Hg₃O₂Cl₂ in I2₁3, cubic by r2SCAN+rVV10 → formation energy -0.5 eV atom⁻¹
Na₃LaBr₆ in P3̄1c, trigonal by HSE06 → calculated smallest direct band-gap energy E_g,dir 5.77 eV
Zn(OH)₂ in Pna2₁, orthorhombic by r2SCAN+rVV10 → volume 8 Å3/atom [experiment: Zn(OH)2 (P212121): volume = 10.72 Å³/atom (298 K, diffraction)]
Ra₃Mn₄O₉ in P6̄m2, hexagonal by r2SCAN+U → calculated bandgap 0.6 eV
MnPd₂O₃ in Ama2, orthorhombic by r2SCAN → net magnetic moment μ 0.0 Bohr magnetons per atom
RhGeTe in P2₁/c, monoclinic by r2SCAN → formation energy -0.5 eV atom⁻¹
K2SiP2 in Ibam by r2SCAN → mass density 2.06 g/cm^3, signed distance to the hull of all other phases (positive above) -107 meV/atom, energy of cohesion 3.24 eV atom⁻¹
KAuTe in Cmcm by PBE → mass density 5.30 g/cm^3, signed distance to the hull of all other phases (positive above) 17 meV/atom, energy of cohesion 2.78 eV atom⁻¹
Ni₄Pt₅Al₉ in P3̄m1, trigonal by PBE → shear modulus G 37.2 GPa, E-modulus 104 GPa
Ac2Te2Se in R-3m by HSE06 → calculated bandgap 2.0 eV
Rb₂GaB₅O₁₀·4H₂O in C222₁, orthorhombic by r2SCAN → volume 12 Å3/atom
Na₄NiO₄ in P4₂/nmc, tetragonal by r2SCAN → mass density 2.53 g/cm^3, energy of cohesion 3.51 eV atom⁻¹
TiBe₄Al in F4̄3m, cubic by r2SCAN → compression modulus 122 GPa
Li₂Co₃MnO₆ in C2/m, monoclinic by r2SCAN+U → calculated bandgap 0.8 eV
NdMg₂Cd in Fm3̄m, cubic by r2SCAN → formation energy -0.2 eV atom⁻¹
Fe2CrO3F3 in P-3, transition: Curie by r2SCAN+U fit to orders → paramagnetic Curie temperature θ_p by total-energy mapping of magnetic orders -582 K
Fe2Se3 in Cc by BEEF-vdW → formation energy -0.2 eV atom⁻¹
HoAgSe₂ in P2₁2₁2₁, orthorhombic by r2SCAN (remark: 4f moments left out) → net magnetic moment μ 0.0 Bohr magnetons per atom
Ag₂AsCl₅ in P1̄, triclinic by r2SCAN → net magnetic moment μ 0.0 Bohr magnetons per atom
GdFe₃NiB₄ in Pmn2₁, orthorhombic by r2SCAN → compression modulus 180 GPa
ordered Mg₀.₅Zn₀.₅Te in Pmc2₁, orthorhombic by HSEsol → calculated bandgap 2.5 eV
LiY₂PO₆ in P2₁/c, monoclinic by HSE06 → calculated bandgap 7.0 eV
AgTi(PO4)2 in C2/m by r2SCAN → maximum atomic magnetic moment μ_max 0.46 μ_B, spontaneous magnetization 0.00 T, magnetic energy difference ΔE = E_other − E_FM (lowest-energy other order) -10 meV per magnetic atom
Ca5Ge3H in I4/mcm by r2SCAN → net magnetic moment μ 0.1 Bohr magnetons per atom